{"compound": "B₂NSb", "space_group": "P6̄m2", "method": "rev-vdW-DF2", "density [g/cm³]": 4.242, "mean distance to the nearest neighbour [Å]": 1.941, "lattice constant a [Å]": 3.362, "mean distance from the Sb site to its 3 nearest neighbours [Å]": 1.941}
{"compound": "Ir₃Hf₂Li₃B", "space_group": "R3m", "method": "PET-OMat-S (machine-learned potential)", "volume [Å³ per atom]": 13.9}
{"compound": "Fe2PI", "space_group": "P-6m2", "method": "PW91", "density of states within about 0.2 eV of the Fermi level [states/eV per atom]": 1.123, "mean Fermi velocity [10⁵ m/s]": 2.309, "spin polarisation near the Fermi level [%]": -35.56, "largest spin moment on one atom [μB]": 2.288}
{"compound": "W₂NbTa", "space_group": "P2/m", "system": "biaxially strained by -2% in the (001) plane", "method": "GGA-PBEsol", "lattice constant a [Å]": 2.731, "lattice constant b [Å]": 4.432, "lattice constant c [Å]": 5.428, "density [g/cm³]": 16.42, "mean distance to the nearest neighbour [Å]": 2.731, "shortest distance from W to its first shell of neighbours [Å]": 2.731}
{"compound": "W₂SSe₃", "space_group": "P6̄m2", "method": "SevenNet-l3i5+D3(BJ) (machine-learned potential)", "energy relative to the P3m1 order [meV/atom]": 0.127}
{"compound": "Sn₂PbBaO₆", "space_group": "P4/mmm", "system": "+1% axial strain in the [001] direction", "method": "GGA-PBEsol", "calculated smallest direct gap [eV]": 1.642}
{"compound": "Hg4Zn4S7Se", "space_group": "P3m1", "system": "-3% uniaxial strain along [0001]", "method": "GGA-PBE", "energy relative to the unstrained cell [meV/atom]": 5.764, "uniaxial stress, positive in tension [GPa]": -2.523}
{"compound": "Sn5O6", "space_group": "P21/c", "system": "+3.6% uniaxial strain along [001]", "method": "PBE0", "calculated smallest direct gap [eV]": 3.205}
{"compound": "CuAgTi₂", "space_group": "P4mm", "method": "DFT-LDA", "density of states within about 0.2 eV of the Fermi level [states/eV per atom]": 0.561, "mean Fermi velocity [10⁵ m/s]": 3.883}
{"compound": "Na2SeCl3I3", "space_group": "R3m", "system": "at 2 GPa", "method": "HSE06@PBE", "calculated band gap [eV]": 1.33}
{"compound": "Bi₂O₂Se", "space_group": "I4/mmm", "system": "-2.4% axial strain in the [001] direction", "method": "HSE06@PBE", "calculated smallest direct gap [eV]": 2.145}
{"compound": "Pb₆SeTe₅", "space_group": "P3̄m1", "system": "+2% axial strain in the [112̄0] direction", "method": "LAK", "remark": "doubtful", "mean electron mass [electron masses]": 0.19}
{"compound": "wurtzite AlSb", "space_group": "P6₃mc", "system": "biaxially strained by +0.5% in the (112̄0) plane", "method": "GGA-PBEsol", "energy relative to the unstrained cell [meV/atom]": 0.462, "mean in-plane stress, positive in tension [GPa]": 0.538}
{"compound": "MgGeO₃ ilmenite", "system": "lattice parameters set to MgCoO₃ values", "measured": "unstrained MgGeO3 (Pbca): optical gap = 5.68 eV (polycrystal, 295 K, diffuse reflectance)", "method": "GGA-PBE", "calculated smallest direct gap [eV]": 4.217}
{"compound": "AlGaCu₂O₄", "space_group": "P2/m", "system": "lattice parameters set to Cu₂InAlO₄ values", "measured": "unstrained CuAl0.5Ga0.5O2 (alloy, R-3m): band gap = 2.84 eV (optical absorption)", "method": "HSE03", "calculated band gap [eV]": 2.19}
{"compound": "CdGeAs₂", "space_group": "Amm2", "system": "biaxially strained by +2% in the (001) plane", "method": "GGA-PBE", "volume [Å³ per atom]": 27.2}
{"compound": "HgMg₂SeTe₂", "space_group": "I4̄m2", "method": "PBEsol+D3", "calculated smallest direct gap [eV]": 0.996}
{"compound": "WS₂", "space_group": "P6₃/mmc", "method": "PET-MAD-S 1.6+D3(BJ) (machine-learned potential)", "elastic constant C44 [GPa]": 18.06, "Poisson's ratio (Hill average)": 0.233}
{"compound": "Al₂Zn", "space_group": "P3̄m1", "system": "biaxially strained by -2% in the (0001) plane", "method": "PET-OMAD-S (machine-learned potential)", "energy relative to the unstrained cell [meV/atom]": 4.644, "mean in-plane stress, positive in tension [GPa]": -2.599}
{"compound": "ε1-Cu₃Ge", "space_group": "Pmmn", "method": "GGA-PBEsol", "longest distance from Ge to its first shell of neighbours [Å]": 2.645}
{"compound": "SnTiBa₂O₆", "space_group": "Amm2", "system": "+1.6% axial strain in the [100] direction", "method": "GGA-PBEsol", "remark": "doubtful", "hole mass (harmonic mean over directions) [m_e]": 1.115}
{"compound": "MgCdZn2O4", "space_group": "Amm2", "system": "-2.4% biaxial strain in the (001) plane", "method": "GGA-PBE", "remark": "doubtful", "mean electronic relative permittivity": 5.093, "long-wavelength refractive index (mean over directions)": 2.257}
{"compound": "ZnCdTe₂", "space_group": "R3m", "system": "biaxially strained by +2% in the (0001) plane", "method": "DFT-LDA", "calculated band gap [eV]": 0.76}
{"compound": "rock salt BiSc", "method": "GGA-PBE", "volume [Å³ per atom]": 27.3}